DFT results

Task: estimate the DFT (LDA) result for orthorhombic Fe2PdNi9 (space group #65).
Answer: net spin moment 0.92 μ_B/atom

Q: What does DFT (LDA) give for a two-dimensional (2D) nanosheet of Ga4Te2SeS (under an in-plane biaxial strain of +1.2%)?
A: The computed direct band gap is 1.516 eV.

Task: estimate the DFT-r2SCAN result for a two-dimensional (2D) nanosheet of HfSeO (under an in-plane biaxial strain of +1%) (remark: doubtful).
Answer: electron affinity 2.22 eV

Task: estimate the DFT-r2SCAN result for rhombohedral Cu4V3MnO8 (space group #166).
Answer: net spin moment 0.10 μ_B/atom

Q: What does PBE+D3(BJ) give for hexagonal WNbSe2Te2 (space group #187)?
A: The formation energy from the elements is -0.43 eV/atom.

Task: estimate the HSE06@PBE result for tetragonal InAlN2 (space group #122).
Answer: computed direct band gap 2.359 eV
Experiment gives Al0.5In0.5N (alloy, wurtzite, P63mc) an optical gap of 2.56 eV (film, sputtered on sapphire, degenerate n-type 10^20-10^21 cm-3, Burstein-Moss shifted).

Task: estimate the MACE-MPA-0 (machine-learned potential) result for trigonal MgCdZn2O4 (space group #156) (+1.5% (0001) biaxial strain).
Answer: cell volume per atom 13.6 Å³ per atom

Q: What does DFT-PBE give for tetragonal TiNbMo2O10 (space group #99) (remark: doubtful)?
A: The lattice constant c is 4.212 Å.

Q: What does SevenNet-l3i5 (machine-learned potential) give for trigonal Ti3NbAl2C2 (space group #156)?
A: The cell volume per atom is 14.2 Å³ per atom.

Task: estimate the DFT-PBE result for orthorhombic BaFe4B (space group #62).
Answer: cell volume per atom 14.6 Å³ per atom

Q: What does PET-OMAD-S (machine-learned potential) give for hexagonal InTaC2 (space group #186)?
A: The cell volume per atom is 15.1 Å³ per atom.

Task: estimate the rSCAN result for a two-dimensional (2D) nanosheet of TiWS2Se2.
Answer: computed band gap E_g 0.00 eV

Task: estimate the PBE0@PBE result for a two-dimensional (2D) nanosheet of GaSe (under an in-plane biaxial strain of -0.8%).
Answer: electron affinity 2.89 eV

Q: What does DFT-PBE give for Sr2HfSnO6 (space group I4/m) (-3% uniaxial strain along [110], other dimensions held) (remark: doubtful)?
A: The reciprocal of the direction-averaged inverse hole effective mass is 2.049 m0.

Task: estimate the PET-OMAD-S (machine-learned potential) result for ZnIn2Se4 (space group I-4).
Answer: cell volume per atom 26.5 Å³ per atom
When it is measured, the volume is 26.60 Å³/atom (diffraction).

Task: estimate the GFN1-xTB (tight binding) result for cubic Sn3Si5 (space group #215) (under uniaxial strain of +2.4% in the [111] direction) (remark: without LO-TO splitting).
Answer: highest phonon wavenumber at q = 0 (without LO–TO splitting) 481 1/cm

Q: What does DFT-PBE give for tetragonal TaWC2 (space group #123)?
A: The formation energy from the elements is -0.20 eV/atom.

Q: What does DFT-PBE give for InScN2 (space group P4/mmm)?
A: The elastic constant C33 is 273.9 GPa and the elastic constant C44 is 125.3 GPa.

Q: What does PBE+D3(BJ) give for orthorhombic AlB2N3 (space group #44) (+1.5% shear deformation between [010] and [001])?
A: The reciprocal of the direction-averaged inverse hole effective mass is 0.754 m0.

Q: What does PW91 give for SbNbBi2I2 (space group P-6m2)?
A: The computed band gap E_g is 0.00 eV.

Q: What does DFT-PBE give for Al5InGa2Sb2As6 (space group Pm) (+2% uniaxial strain along [010], other dimensions held)?
A: The m_e* is 0.06 m0.

Task: estimate the B3LYP result for orthorhombic GaB7N8 (space group #44) (P = 1.5 GPa).
Answer: computed direct band gap 3.466 eV

Task: estimate the optB86b-vdW result for rhombohedral Zn2HfGeO6 (space group #146).
Answer: reciprocal of the direction-averaged inverse hole effective mass 3.511 m0

Task: estimate the PBE+D4 result for CuGaSeTe (space group P4/mmm).
Answer: formation energy from the elements -0.16 eV/atom

Q: What does DFT-HSE06 give for tetragonal Ba3ZrTi2O9 (space group #123)?
A: The computed band gap E_g is 3.28 eV.

Q: What does WC give for tetragonal Mn2GaAlPb2 (space group #99) (remark: doubtful: the result may owe much to the strain of another method's geometry)?
A: The net spin moment is 1.00 μ_B/atom.

Q: What does DFT (LDA) give for monoclinic SiGe5Sb8 (space group #6)?
A: The cell volume per atom is 31.9 Å³ per atom.

Task: estimate the DFT (LDA) result for tetragonal WO2F (space group #123).
Answer: cell volume per atom 14.1 Å³ per atom

Task: estimate the DFT-PBE result for trigonal Cd3SSeTe (space group #156).
Answer: ρ_calc 5.212 g/cm^3, avg. NN distance r_NN 2.656 Å, length of lattice vector a 4.418 Å and mean bond length between the Cd site and its 4 nearest neighbours 2.712 Å

Q: What does DFT-r2SCAN give for Na6Cr2O7 (space group Pc)?
A: The maximum local spin moment is 1.880 μB.

Q: What does DFT-r2SCAN give for tetragonal SnSi4Ge5 (space group #82) (uniaxial strain ∥ [001]: +1.6%, transverse dimensions constant)?
A: The m_e* is 0.27 m0.

Task: estimate the DFT (LDA) result for monoclinic TiSnS2Se2 (space group #12) (under uniaxial strain of +1% in the [010] direction).
Answer: computed band gap E_g 0.00 eV